DFT results

## half-Heusler LaPdBi
rVV10 results
mean atomic volume: 28.8 Å3/atom

## Re2P [Pnma]
r2SCAN0 results
G_iso: 229 GPa
Young's modulus of a randomly oriented polycrystal: 565 GPa
isotropic Poisson's ratio: 0.233
single-crystal elastic constant C11: 774 GPa
single-crystal elastic constant C12: 216 GPa
single-crystal elastic constant C13: 228 GPa

## rhombohedral Bi2Se3 [R-3m]
r2SCAN+rVV10, corrected for spin-orbit coupling results
formation energy per atom: -0.34 eV atom⁻¹
experimental value: formation enthalpy -33.5 kcal/mol (298 K, high-temperature calorimetry)

## rock-salt sodium fluoride [Fm-3m]
r2SCAN+D4 results
highest Γ phonon frequency (with NAC): 423 cm^-1
longitudinal optical phonon frequency at the Γ point: 423 cm^-1
experimental value: zone-centre LO phonon 422 cm⁻¹ (single crystal)

## Ga4SnS7 [Pc]
r2SCAN+D4 results
lattice parameter a: 7.268 Å
lattice constant b: 6.364 Å
cell length c: 12.427 Å
beta: 106.56 deg
experimental value: a = 7.269, b = 6.361, c = 12.408 Å (293 K, X-ray diffraction, on the paper's own axes)

## tetraindium triselenide [Pnnm]
HSE06+D3 results
theoretical band gap: 0.54 eV
experimental value: band gap 0.65 eV

## spinel cadmium ferrite [Fd-3m]
revPBE+D3 results
remark: in its own antiferromagnetic order
magnetic moment per atom: 0.00 Bohr magnetons per atom

## V2CAs MAX phase
HSE06+D3 results
magnetic moment per atom: 0.00 Bohr magnetons per atom

## GaBr3 [P21/c]
DFT-r2SCAN results
mean atomic volume: 34.9 Å3/atom
experimental value: volume 32.76 Å³/atom (diffraction)

## bcc tungsten
revPBE results
mean atomic volume: 16.3 Å3/atom
experimental value: volume 15.85 Å³/atom (298 K, diffraction)

## orthorhombic palladium diselenide
HSE06+D3 results
theoretical smallest direct gap: 1.18 eV

## Cu4O3 [I41/amd]
vdW-DF3-opt2 results
mean atomic volume: 12.1 Å3/atom
experimental value: volume 12.09 Å³/atom (diffraction)

## stibnite-type bismuth sulfide
r2SCAN+rVV10 results
ion-clamped dielectric constant: 11.9
experimental value: electronic permittivity 10.9 (orthorhombic)

## Ba3Er2P4S16 [Pbcn]
LAK results
lattice parameter a: 19.431 Å
lattice constant b: 10.394 Å
cell length c: 12.750 Å
experimental value: a = 19.078, b = 10.241, c = 12.568 Å (293 K, diffraction, on the paper's own axes)

## beryllium [P63/mmc]
RPBE results
single-crystal elastic constant C33: 366 GPa
single-crystal elastic constant C44: 160 GPa
single-crystal elastic constant C66: 138 GPa
experimental value: C33 336.4 GPa (hcp, single crystal, 298 K), C44 160 GPa (single crystal, extrapolated to 0 K), C66 132.8 GPa (hcp, 300 K)

## chernovite-(Y) (yttrium arsenate)
MS2 results
formation energy per atom: -2.55 eV atom⁻¹

## pyrite-type zinc disulfide
r2SCANh results
theoretical band gap: 2.47 eV
experimental value: band gap 2.7 eV

## calcite-type gallium borate
PBE+D3 results
lattice parameter a: 4.612 Å
cell length c: 14.304 Å
experimental value: a = 4.571, c = 14.192 Å (single crystal, 293 K, single-crystal X-ray diffraction)

## boron carbide [Cm]
r2SCAN+D3 results
remark: in the model cell's axes, which needn't be the real crystal's
single-crystal elastic constant C11: 526 GPa
single-crystal elastic constant C12: 98.4 GPa
single-crystal elastic constant C13: 92.5 GPa
single-crystal elastic constant C33: 583 GPa
single-crystal elastic constant C44: 217 GPa
single-crystal elastic constant C66: 199 GPa

## yttrium chromate(V) [I41/amd]
vdW-DF-cx results
mean atomic volume: 13.2 Å3/atom
experimental value: volume 13.17 Å³/atom (diffraction)

## willemite (zinc silicate)
LAK results
mean atomic volume: 12.7 Å3/atom
experimental value: volume 12.46 Å³/atom (diffraction)

## Ca5(BO3)3F [Cm]
revPBE results
formation energy per atom: -2.86 eV atom⁻¹

## BiMn2O5 [Pbam], on the r2SCAN structure
DFT-HSE06 results
remark: on the structure from r²SCAN, of the electrons alone, at long wavelengths
index of refraction (n): 2.52
optical birefringence: 0.261

## goslarite (ZnSO4·7H2O)
optB88-vdW results
K_0: 29 GPa

## farringtonite (magnesium phosphate)
r2SCAN+rVV10 results
crystal cohesive energy: 5.61 eV atom⁻¹

## cubic GaV4S8
DFT-HSE06 results
theoretical smallest direct gap: 1.42 eV
experimental value: band gap 0.2 eV (single crystal, 300 K, extrapolation of the optical conductivity edge)

## GdC2 [I4/mmm]
HSEsol results
lattice parameter a: 3.688 Å
cell length c: 6.218 Å
experimental value: a = 3.718, c = 6.275 Å (α, tetragonal CaC2 type)

## SmBiW2O9 [Pnma]
vdW-DF-cx results
lattice parameter a: 32.497 Å
lattice constant b: 5.667 Å
cell length c: 3.973 Å
experimental value: a = 32.38, b = 5.664, c = 3.996 Å (293 K, diffraction, on the paper's own axes)

## gadolinium vanadate [I41/amd]
LAK results
G_iso: 50.5 GPa
Young's modulus of a randomly oriented polycrystal: 135 GPa
isotropic Poisson's ratio: 0.332
single-crystal elastic constant C11: 242 GPa
single-crystal elastic constant C12: 45.8 GPa
single-crystal elastic constant C13: 85.3 GPa

## Na3VB6O13 [P212121]
revTPSS results
lattice parameter a: 7.747 Å
lattice constant b: 10.256 Å
cell length c: 12.733 Å
experimental value: a = 7.736, b = 10.188, c = 12.57 Å (273 K, diffraction, on the paper's own axes)

## clinopyroxene CaFeSi2O6
rev-vdW-DF2 results
G_iso: 58.7 GPa
Young's modulus of a randomly oriented polycrystal: 152 GPa
isotropic Poisson's ratio: 0.291
single-crystal elastic constant C11: 230 GPa
single-crystal elastic constant C12: 92.9 GPa
single-crystal elastic constant C13: 69.7 GPa
experimental value: shear modulus 61 GPa (hedenbergite, single crystal, 298 K, isotropic average)

## Sr-åkermanite (strontium magnesium disilicate) [P-421m]
DFT-HSE06 results
mean atomic volume: 13.9 Å3/atom
experimental value: volume 13.81 Å³/atom (293 K, diffraction)